GGA-PBEsol run on GaY3Se2 (Immm), under biaxial strain of -2% in the (001) plane finished: lowest zone-center optical phonon frequency (negative if imaginary) = 89.77 1/cm
PET-OMAD-S (machine-learned potential) run on alpha-GaAgO2 finished: V/N = 11.9 Å3/atom [experiment: GaAgO2 (Pna21): volume = 13.59 Å³/atom (293 K, diffraction)]
GGA-PBEsol run on ordered Ba0.5Sr0.5CaOTe (P3m1), under biaxial strain of +3.6% in the (0001) plane finished: strain energy per atom = 11.28 meV per atom, average of the two in-plane principal stresses (tension taken as positive) = 1.662 GPa
HSE run on Ga3La2Sc (P4/mmm) finished: bulk elastic modulus = 63 GPa